formula, symmetry, functional, harmonic mean of the directional hole effective masses [m_0], measured
chalcopyrite copper gallium disulfide, -, DFT-PBEsol, 0.322, "hole mass = 0.69 m_e (single crystal, Hall-effect analysis)"
rhombohedral AuAlAsCl, R3m, PBEsol+D3(BJ), 0.311, -